[DFT-HSE06] C2CaMgN4 (R-3m): computed band gap = 4.8 eV
[DFT-r2SCAN] Co2GeSi (Pmma), on the lattice of Pt2GeSi: density of states within about 0.2 eV of the Fermi level = 0.415 states/eV per atom, spin polarisation near the Fermi level = 8.65 %, largest spin moment on one atom = 1.229 μB
[r2SCAN50] NaCaAs (F-43m), on the lattice of NaCaP: computed smallest direct gap = 4.812 eV, median energy of the optical transitions = 7.244 eV
[SevenNet-0 (machine-learned potential)] AlAs2In6Sb5 (Cm): lowest optical phonon at the zone centre (negative if imaginary) = 34.59 cm⁻¹
[DFT-r2SCAN] Pb3S5SnZn (R3m): energy of formation = -0.6 eV/atom
[DFT-PBEsol] fcc Fe (Fm-3m), -1.5% uniaxial strain along [110]: volume = 10 Å³/atom; vs measured: unstrained Fe (Fm-3m): volume 11.58 Å³/atom (diffraction)
[DFT (LDA)] CO2 (C2/c): volume = 13 Å³/atom; vs measured: CO2 (Pa-3): volume 14.82 Å³/atom (150 K, diffraction)
[DFT-PBEsol] MgMnSe2 (P-4m2): mean electron mass = 1.82 m_e
[DFT (LDA)] Y2Ga2Ge2N (I4/mmm), at 7.5 GPa: density of states within about 0.2 eV of the Fermi level = 0.418 states/eV per atom
[DFT-r2SCAN] Hg3S5Zn2 (I-4m2): volume = 23 Å³/atom
[MACE-MPA-0 (machine-learned potential)] AgAlCuMn (F-43m) (remark: without LO-TO splitting): top optical phonon = 241 cm-1
[MACE-MPA-0 (machine-learned potential)] Ni4Ti3V (P4/mmm): elastic constant C11 = 149.1 GPa, elastic constant C12 = 170.8 GPa, elastic constant C13 = 131.5 GPa, elastic constant C33 = 157.4 GPa, elastic constant C44 = 51.48 GPa
[DFT-PBEsol] LaNiO6Br (P312), spins parallel: net moment = 0.2 μB/atom
[DFT-PBEsol] InLa2NSc (P4/mmm): volume = 23 Å³/atom
[DFT-PBEsol] Sn4P5N3 (R3): computed band gap = 0.0 eV
[r2SCAN+SOC] V5RuGe2 (P-4m2), -2.4% uniaxial strain along [100]: density of states within about 0.2 eV of the Fermi level = 0.517 states/eV per atom, energy relative to the unstrained cell = 8.297 meV/atom, uniaxial stress, positive in tension = -8.576 GPa
[DFT-r2SCAN] VZnHgGa (Pmma): volume = 16 Å³/atom
[DFT-PBEsol] CuS (copper(II) sulfide) (C2/c): density of states within about 0.4 eV of the Fermi level = 0.378 states/eV per atom, shear modulus (Hill average) = 21.74 GPa, Young's modulus (Hill average) = 57.70 GPa, Poisson's ratio (Hill average) = 0.327, longitudinal speed of sound in a polycrystal = 4.056 km/s, transverse speed of sound in a polycrystal = 2.056 km/s
[GFN1-xTB (tight binding)] Cu6Ni (R-3) (remark: without LO-TO splitting): top optical phonon = 146 cm-1
[PBE+U] CuNiO7V2 (C2): computed gap between filled and empty bands at the mesh's k-points, which can be wider than the band gap (0 if under 0.1 eV) = 0.80 eV
[MS2] CHfN3Zr3 (P4/mmm): volume = 12 Å³/atom
[DFT-r2SCAN] MgZnSe2 (I-42d): computed smallest direct gap = 2.592 eV
[DFT-r2SCAN] Sc2PtCu2 (I4/mmm), -2.4% uniaxial strain along [110]: mean transverse strain = 0.682 %
[MACE-MPA-0 (machine-learned potential)] Al2PtTa6 (P-62m): shear modulus (Hill average) = 57.23 GPa, Young's modulus (Hill average) = 157.6 GPa, elastic constant C11 = 291.4 GPa, elastic constant C12 = 164.5 GPa, elastic constant C13 = 191.8 GPa, elastic constant C33 = 241.8 GPa